DFT results

1. Mg5Pt6Al in Immm: r²SCAN lattice constant a 4.181 Å, lattice constant b 7.000 Å, lattice constant c 12.48 Å
2. Ge₃Nb₅ in P6₃/mcm: r²SCAN lattice constant a 7.673 Å, lattice constant c 5.311 Å [experiment: a = 7.65, c = 5.33 Å (hexagonal, impurity phase in Nb3Ge sample)]
3. 2H-CrS₂, substitutional Bi on the Cr site (Bi(Cr)), 1-in-8 replacement: rVV10 lattice constant a 3.231 Å, lattice constant c 11.98 Å, mean distance from the doped site to its 6 nearest neighbours 2.608 Å, change in volume per atom 7.378 %
4. Ca2AsH in P4/nmm: HSE06 lattice constant a 4.415 Å, lattice constant c 8.219 Å, density 3.235 g/cm³, mean distance to the nearest neighbour 2.441 Å, shortest distance between two atoms 2.223 Å
5. As₃In₅P₂ in I4̄m2: HSE06 lattice constant a 4.263 Å, lattice constant c 30.08 Å, density 5.229 g/cm³, mean distance to the nearest neighbour 2.603 Å, shortest distance between two atoms 2.574 Å
6. GdNiSb in F-43m: PBEsol lattice constant a 6.309 Å [experiment: a = 6.324 Å (powder)]
7. CuMoPt₂ in P4/mmm: r²SCAN lattice constant a 2.762 Å, lattice constant c 7.491 Å, density 15.97 g/cm³, mean distance to the nearest neighbour 2.688 Å, shortest distance between two atoms 2.670 Å
8. Ru7CoAl8 in Cmmm, Fe substituting for Ru (site 1 of 4), 1 in 14: PBEsol lattice constant a 5.912 Å, lattice constant b 8.368 Å, lattice constant c 8.360 Å, mean distance from the doped site to its 8 nearest neighbours 2.594 Å, change in volume per atom -0.418 %
9. Ge₆SiSn in P3m1, substitutional Bi on the Ge site (Bi(Ge)) (site 8 of 12), 1-in-36 replacement: r²SCAN lattice constant a 4.088 Å, mean distance from the doped site to its 4 nearest neighbours 2.800 Å, change in volume per atom 1.833 %
10. NiSn, (11-20) film, about 14 Å thick: PBEsol lattice constant a 5.014 Å, lattice constant b 6.804 Å, mean distance to the nearest neighbour 2.534 Å, height between the outermost atoms 11.73 Å
11. MoN in P3m1, Sb substituting for Mo, 1 in 18: r²SCAN lattice constant a 2.880 Å, lattice constant c 2.883 Å, mean distance from the doped site to its 6 nearest neighbours 2.371 Å, change in volume per atom 2.783 %
12. AlAs₂Ga₇P₆ in Cmm2, substitutional Te on the As site (Te(As)), 1-in-4 replacement: r²SCAN lattice constant a 7.886 Å, lattice constant b 7.863 Å, lattice constant c 11.00 Å, mean distance from the doped site to its 4 nearest neighbours 2.660 Å, change in volume per atom 2.005 %
13. BiS₃Sb₃Te₃ in Pm: HSE06+D3 lattice constant a 7.290 Å, lattice constant b 4.108 Å, lattice constant c 10.38 Å, density 5.781 g/cm³, mean distance to the nearest neighbour 2.681 Å, β of the conventional cell 103.2 °
14. Co₃NiSi₄ in P4/mmm, substitutional Fe on the Co site (Fe(Co)) (site 3 of 3), 1-in-12 replacement: PBEsol lattice constant a 3.900 Å, lattice constant c 5.596 Å, mean distance from the doped site to its 8 nearest neighbours 2.407 Å, change in volume per atom 0.086 %
15. famatinite-type AsCu₃Se₄, substitutional Mo on the As site (Mo(As)), 1-in-4 replacement: r²SCAN lattice constant a 5.574 Å, lattice constant c 11.03 Å, mean distance from the doped site to its 4 nearest neighbours 2.378 Å, change in volume per atom -0.003 %
16. Ag₃PSe₄ in Pmn2₁, substitutional vanadium on the Ag site (site 1 of 2), dopant: V, 8.33%: r²SCAN lattice constant a 7.841 Å, lattice constant b 7.441 Å, lattice constant c 6.694 Å, mean distance from the doped site to its 6 nearest neighbours 2.661 Å, change in volume per atom 0.080 %
17. Hf₅Te₄ in I4/m: r²SCAN lattice constant a 10.73 Å, lattice constant c 3.786 Å
18. rhombohedral Al4C3 in R-3m, Cu substituting for Al (site 2 of 2), 1 in 16: r²SCAN lattice constant a 3.346 Å, lattice constant c 24.76 Å, mean distance from the doped site to its 4 nearest neighbours 2.181 Å, change in volume per atom 0.027 %
19. As₂Nb in C2/m, substitutional vanadium on the Nb site, 1-in-16 replacement: r²SCAN lattice constant a 9.355 Å, lattice constant b 3.412 Å, lattice constant c 7.818 Å, mean distance from the doped site to its 11 nearest neighbours 2.819 Å, change in volume per atom -0.717 %
20. NSi₃Zr₅ in P6₃/mcm, substitutional Sb on the Si site (Sb(Si)), 1-in-12 replacement: r²SCAN lattice constant a 7.966 Å, lattice constant c 5.619 Å, mean distance from the doped site to its 13 nearest neighbours 3.075 Å, change in volume per atom 1.247 %
21. Ba₃In₂O₆ in I4/mmm, substitutional Sr on the Ba site (Sr(Ba)) (22-fold site), 1-in-9 replacement: r²SCAN lattice constant a 4.195 Å, lattice constant c 21.56 Å, mean distance from the doped site to its nearest neighbour 2.465 Å, change in volume per atom -0.811 %
22. CdZn5SSe5 in P3m1, In substituting for Zn (site 1 of 5), 1 in 15: r²SCAN lattice constant a 4.054 Å, lattice constant c 20.03 Å, mean distance from the doped site to its 4 nearest neighbours 2.737 Å, change in volume per atom 2.453 %
23. NaBa3Ta2O9 in P-3m1: PBEsol lattice constant a 5.844 Å, lattice constant c 7.277 Å
24. LuO₄W in P2/c: r²SCAN lattice constant a 5.049 Å, lattice constant b 5.501 Å, lattice constant c 5.142 Å
25. Al₂GaInO₆ in R3m: r²SCAN lattice constant a 3.156 Å, lattice constant c 35.80 Å
26. HfSb₂ in P4/nmm: r²SCAN lattice constant a 4.118 Å, lattice constant c 8.570 Å
27. Cd₂Se₄Sn in I4̄2m, substitutional Al on the Cd site (Al(Cd)), 1-in-10 replacement: r²SCAN lattice constant a 5.986 Å, lattice constant c 11.50 Å, mean distance from the doped site to its 4 nearest neighbours 2.416 Å, change in volume per atom -1.908 %
28. Pb₆Se₂SnTe₅ in I4mm, substitutional As on the Te site (As(Te)) (site 1 of 5), dopant: As, 4%: r²SCAN (remark: doubtful: the cells may differ in a second way, such as a distortion that only some of them made, so their differences needn't come from the stated change) lattice constant a 4.566 Å, lattice constant c 44.56 Å, change in volume per atom -0.547 %
29. IrPt4Pd3 in C2/m, Au substituting for Pd (next to 4 Pd and 8 Pt), 1 in 12: r²SCAN lattice constant a 5.527 Å, lattice constant b 5.522 Å, lattice constant c 8.358 Å, mean distance from the doped site to its 12 nearest neighbours 2.806 Å, change in volume per atom 0.533 %
30. AlGa₃N₂P₂ in Amm2, substitutional Hg on the Al site (Hg(Al)), 1-in-4 replacement: r²SCAN lattice constant a 3.550 Å, lattice constant b 6.928 Å, lattice constant c 10.13 Å, mean distance from the doped site to its 2 nearest neighbours 2.373 Å, change in volume per atom 1.848 %
31. La₃STe₂ in P3̄m1: r²SCAN lattice constant a 4.401 Å, lattice constant c 11.14 Å
32. 3R β-CCuNS, substitutional Ge on the C site (Ge(C)), 1-in-13 replacement: r²SCAN lattice constant a 3.806 Å, lattice constant c 16.43 Å, mean distance from the doped site to its nearest neighbour 1.673 Å, change in volume per atom 1.252 %